* half-Heusler YPtSb, [111] axis strained uniaxially by -1.5%: HSE06 theoretical band gap 0.75 eV; vs experiment: unstrained YPtSb (F-43m): band gap = 0.16 eV (high-temperature resistivity)